Computed values

A neutral Te monovacancy (VTe) in a sheet of MoSeTe (36 atoms/cell) was studied in DFT (PBEsol), where its height between the outermost atoms equals 3.658 Å, its mean outward shift of the defect site's first shell of neighbours equals -0.060 Å and its largest shift of a host atom equals 0.157 Å.

WMoS3Te in #156 was studied in PBE+D3(BJ), where its calculated gap between filled and empty levels equals 0.171 eV.

A neutral N monovacancy (VN) in Zr2CN in #129 (32-atom supercell, elemental reference states) was studied in DFT (PBEsol), where its defect formation energy equals 3.62 eV.

Measurements on CoFe0.5Al0.5 (Pm-3m) find an ordered moment of 2.68 μB (film, 10 nm, for Fe, 300 K, XMCD sum rules). Co2FeAl in #123 was studied in DFT (PBE), where its elastic constant C33 equals 276.6 GPa, its elastic constant C44 equals 138.2 GPa and its largest spin moment on one atom equals 2.818 μB.

Within DFT (PBE), Li2TaNbO6 in #148 is found to have a mean electron mass of 0.63 m_e.

ordered Sn0.25Ge0.75 in #156 was studied in DFT (PBEsol), where its density equals 5.441 g/cm³, its mean distance to the nearest neighbour equals 2.514 Å, its lattice constant a equals 4.154 Å, its lattice constant c equals 6.875 Å and its mean distance from Ge to its 4 nearest neighbours equals 2.541 Å.

In the lab, PbGeO3 (phase not stated) shows an optical gap of 3.94 eV (powder, nanostructure, flower-like microstructures of nanorods 100-300 nm wide, optical absorption edge). Within HSE06 hybrid DFT, PbGeO3 in C2/m is found to have a calculated widest gap near the Fermi level of 2.005 eV and a calculated gap between filled and empty levels of 2.005 eV.

A N substitutional on O (NO) in corundum-type indium(III) oxide in #167 (dopant: N, 8.33%) was studied in r2SCAN meta-GGA, where its net spin moment of the cell equals 0.996 μB and its largest spin moment on one atom equals 0.569 μB.